Formula  Symmetry  System  observed  Method  Remark  Result
BaIn2O4  P2_1/c, no. 14  -  -  r2SCAN+rVV10  -  crystal cohesive energy 4.92 eV atom⁻¹
A15 V3Si  Pm-3n  -  a = 4.722 Å (A15)  AM05  -  length of lattice vector a 4.645 Å
L10 TiRh  -  -  a = 2.95, c = 3.36 Å (tetragonally distorted CsCl type)  PBE0  -  length of lattice vector a 2.918 Å; length of lattice vector c 3.434 Å
Ba4B11O20F  Cmc2_1, no. 36  -  -  r2SCANh  -  calculated energy band gap 6.46 eV
orthorhombic perovskite scandium orthoaluminate  -  -  a = 5.232, b = 7.205, c = 4.937 Å (283 K, diffraction, on the paper's own axes)  optB86b-vdW  -  length of lattice vector a 5.241 Å; b-axis length 7.237 Å; length of lattice vector c 4.940 Å
Mn3Sn  P63/mmc  -  bulk modulus = 64.5 GPa (hexagonal kagome, antiferromagnetic, single crystal, 300 K, resonant ultrasound spectroscopy)  hybrid DFT (HSE06)  -  K0 63 GPa
tantalum(V) chloride (TaCl5)  C2/m, no. 12  -  volume = 26.38 Å³/atom (193 K, diffraction)  r2SCANh  -  volume 28.8 A^3/atom
alpha-ThSi2-type LaSi2  I41/amd  -  formation enthalpy = -183 kJ/mol, or -0.633 eV/atom (298 K)  BLYP  -  ΔHf -0.50 eV atom⁻¹
holmium ferrite (HoFeO3)  Pnma, no. 62  -  volume = 11.22 Å³/atom (diffraction)  r2SCAN+rVV10  -  volume 11.0 A^3/atom
langbeinite-type dithallium dicadmium sulfate  -  -  volume = 14.69 Å³/atom (diffraction)  HSE06+D3  D3 may have made this false  volume 15.2 A^3/atom
Sr2CuO2Br2  I4/mmm, no. 139  -  -  r2SCAN+rVV10  -  crystal cohesive energy 4.62 eV atom⁻¹
wolframite-type MgMoO4  P2/c  -  MgMoO4 (C2/m): formation enthalpy = -1400 kJ/mol (298 K, Kubaschewski's thermochemical tables)  BLYP  -  ΔHf -2.44 eV atom⁻¹
Cs2CdGe3Se8  P2_12_12_1, no. 19  -  -  DFT (PBEsol)  -  ΔHf -0.62 eV atom⁻¹
IrSe2  Pnma  on the r2SCAN structure  optical gap = 1.0 eV (300 K, direct, approximate)  hybrid DFT (HSE06)  -  calculated energy band gap 0.68 eV
bismuth tellurium iodide (BiTeI)  P3m1, no. 156  -  -  r2SCAN+D4  -  ε(0) 25.7
palladium monoselenide (PdSe)  P4_2/mbc, no. 135  -  a = 11.565, c = 6.998 Å  vdW-DF2  -  length of lattice vector a 12.207 Å; length of lattice vector c 7.351 Å